{"compound": "HfTi3Ir4GeSb3", "space_group": "P-4m2, No. 115", "method": "DFT (r2SCAN)", "phonon-limited resistivity at 300 K [μΩ cm]": 207.3}
{"compound": "Cu2In6O5Br5", "space_group": "Cmcm", "method": "r2SCAN, from the optical spectrum", "plasma energy of the free electrons [eV]": 2.24}
{"compound": "TaC", "space_group": "P63/mmc, No. 194", "method": "DFT (PBEsol)", "bulk modulus [GPa]": 345, "experimental value": "TaC (Fm-3m): bulk modulus 344 GPa (room-temperature experiment of Brown et al. 1966)"}
{"compound": "B22P4S3", "space_group": "R-3m", "method": "MPB, on r2SCAN with the gap of HSE06", "shortest wavelength at which a waveguide's dispersion is anomalous [nm]": 579}
{"compound": "CsRu(CN)3", "space_group": "P4bm, No. 100", "method": "r2SCAN+rVV10", "calculated least direct gap [eV]": 2.75}
{"compound": "WReB", "space_group": "P4/mbm, No. 127", "system": "compare: mixture", "method": "BEEF-vdW against the same mixture relaxed again", "energy in BEEF-vdW above the mixture of its competing phases [meV per atom]": 45}
{"compound": "Sr7LaPt2(11-1) slab", "space_group": "C2, No. 5", "method": "DFT (r2SCAN)", "surface energy [J/m²]": 0.47}
{"compound": "BiAsO3", "space_group": "P21/c", "method": "DFT (r2SCAN)", "electronic permittivity": 4.72}
{"compound": "TlYTe4", "space_group": "P4/nmm", "system": "(111) surface", "method": "r2SCAN+rVV10", "work function [eV]": 4.44}
{"compound": "Mg3N2", "space_group": "Ia-3", "method": "hybrid DFT (HSE06)", "calculated band gap [eV]": 2.75, "experimental value": "band gap 2.8 eV"}
{"compound": "ScB3(11-22) slab", "space_group": "P6/mmm, No. 191", "method": "DFT (r2SCAN)", "work function [eV]": 2.78}
{"compound": "Sr3Nb4O8Te", "space_group": "P21/m, No. 11", "system": "temperature: 300", "method": "Boltzmann equation in PET-MAD, on a structure that the potential relaxed and DFT didn't", "share of the lattice thermal conductivity that is tunnelling between modes at 300 K by the Boltzmann equation in a learned potential [%]": 3.37, "share of the heat-carrying phonons' scattering that is by four-phonon collisions at 300 K by the Boltzmann equation in a learned potential [%]": 5.0, "free path beyond which half of the heat is carried at 300 K by the Boltzmann equation in a learned potential [nm]": 19.4, "lattice thermal conductivity along a at 300 K by the Boltzmann equation in a learned potential [W/(m K)]": 10.97, "lattice thermal conductivity along b at 300 K by the Boltzmann equation in a learned potential [W/(m K)]": 9.74, "lattice thermal conductivity along c at 300 K by the Boltzmann equation in a learned potential [W/(m K)]": 2.79}
{"compound": "BeAl2GeN4", "space_group": "I-4, No. 82", "method": "DFT (r2SCAN)", "static dielectric constant": 8.7}
{"compound": "chalcopyrite MgSnP2", "system": "wavelength: 470, thickness: 500, diameter: 20, bias: 1.2, gap: HSE06, bands: semilocal, shift: -0.47", "method": "HSE06, with r2SCAN's spin-orbit correction and a shift set by hand", "remark": "with an input set by hand", "calculated band gap in the photodiode [eV]": 1.62}
{"compound": "w-InN(21-30) slab", "method": "r2SCAN+rVV10", "surface energy [J/m²]": 1.72}
{"compound": "perovskite LiNiH3", "system": "spin-orbit: if heavy", "method": "DFT (r2SCAN)", "logarithmic mean energy of the phonons that couple in r2SCAN, with any correction for spin-orbit coupling [meV]": 75.2, "product of λ and the phonons' mean square energy in r2SCAN, with any correction for spin-orbit coupling [meV²]": 3563}